First-principles data

[r2SCANh] YGa11Al4P16 (I-42m), no spin: calculated band gap = 2.32 eV
[HSEsol] MnZr3(P2O7)4 (P1, no. 1): calculated band gap = 3.52 eV
[DFT (r2SCAN)] ordered AlSb0.125As0.875 (F-43m, no. 216): calculated band gap = 1.38 eV
[an optimally tuned hybrid with spin-orbit coupling] Ba3In2O6 (I4/mmm, no. 139): calculated band gap = 2.70 eV; vs experimental value: band gap = 2.8 eV (tetragonal, powder)
[G0W0 with spin-orbit coupling] Ag2BeSiS4 (I-4): calculated band gap = 3.56 eV
[hybrid DFT (HSE06)] Zn24Ga23SbO24N24 (Cm, no. 8): calculated band gap = 1.73 eV
[HSE06+D3] Li2ZrI6 (R-3, no. 148): calculated band gap = 2.45 eV
[DFT (r2SCAN)] Sr2Ni5Cu12 (R-3m): calculated band gap = 0.00 eV